First-principles data

HSE06@PBE gives hexagonal Ge₂Sb₂Te₅ (P3̄m1) (+2% uniaxial strain along [11-20], other dimensions held) a calculated smallest direct gap of 0.541 eV. In the lab, unstrained Ge2Sb2Te5 (hexagonal, P-3m1) shows an optical gap of 0.5 eV.

PBEsol predicts that Li₂O₆SbTa (R3) (-1.2% biaxial strain in the (11-20) plane) (remark: doubtful) has a harmonic average of the effective mass of holes over crystal directions of 1.964 mₑ.

rev-vdW-DF2 gives PtSSe (P6₃mc) (at 1 GPa) an average volume per atom of 19.0 Å^3/atom.

LDA gives KO₆SV (P2₁2₁2₁) an average volume per atom of 12.9 Å^3/atom.

r2SCAN gives LiOsSn2O6 (Fm-3m) a density of electronic states g(E) within roughly 0.2 eV on either side of the Fermi level of 0.297 states/eV per atom.

PBE+D3(BJ) predicts that a sheet of GaN (remark: without LO-TO splitting) has a highest phonon wavenumber at q = 0 (without LO–TO splitting) of 755 cm-1.

GW (G0W0 from PBEsol) predicts that clausthalite (PbSe) has a calculated smallest direct gap of 0.718 eV. Experiment gives it a smallest direct gap of 0.29 eV (rocksalt, 300 K).

r2SCAN gives LaNbO₄ (P4̄m2) (on the lattice of LuNbO4) an electron band mass of 0.76 mₑ.

LDA predicts that P₂ScY (P4/mmm) has an average volume per atom of 19.6 Å^3/atom.

PBE predicts that Li₂NbO₆Ta (P4/mmm) has a ΔHf of -2.49 eV/atom.

PBEsol gives SZn (P6₃mc) (+3% biaxial strain in the (0001) plane) an electron band mass of 0.16 mₑ. Experimentally, unstrained SZn (F-43m) has an electron mass of 0.2 m_e (infrared cyclotron resonance in pulsed fields).

PBE gives Ga₉Mn₃Nd₂ (Cmcm) a lattice parameter a of 13.10 Å, a b-axis lattice constant of 7.612 Å and a c lattice constant of 9.894 Å.

PET-OMat-S (machine-learned potential) predicts that CHfNTi (P3m1) has an average volume per atom of 11.5 Å^3/atom.

r2SCAN gives Al₂CoNi (Pmc2₁) (remark: doubtful: it includes the strain energy of another functional's geometry) a ΔHf of -0.43 eV/atom.

PBE gives TaNi9Al2 (P4/mmm) a net magnetic moment μ of 0.03 μB/atom.

r2SCAN gives beta-CoO₄S a net magnetic moment μ of 0.00 μB/atom.

RPBE gives Cd4Mn2Se3Te3 (Pm) a net magnetic moment μ of 0.83 μB/atom.

PBE gives LuO₄Ta (P2/c) (+1.5% biaxial strain in the (001) plane) (remark: doubtful) a total energy per atom referenced to zero strain of 4.118 meV/atom.

r2SCAN predicts that O₅TiW (Pmc2₁) (remark: doubtful: it includes the strain energy of another functional's geometry) has a ΔHf of -2.53 eV/atom.

PBE gives Hf₃N₈Si₃ (R3̄m) (remark: doubtful) a ΔHf of -1.02 eV/atom.

PBE gives ScGaO3 (Cm) a calculated bandgap of 2.80 eV.

PBEsol gives C2/c clinoferrosilite (FeO₃Si) (spins ferromagnetic) a net magnetic moment μ of 0.80 μB/atom.

SevenNet-l3i5 (machine-learned potential) gives GeNi₂Pd₂Si₃ (Pm) (+1% biaxial strain in the (001) plane) a total energy per atom referenced to zero strain of 1.054 meV/atom and a direction-averaged in-plane stress σip (positive for tension) of 1.210 GPa.

LDA predicts that an atomically thin sheet of Br₄FeMn (+4% uniaxial strain in its plane, at right angles to a shortest lattice vector) has a WF of 5.59 eV.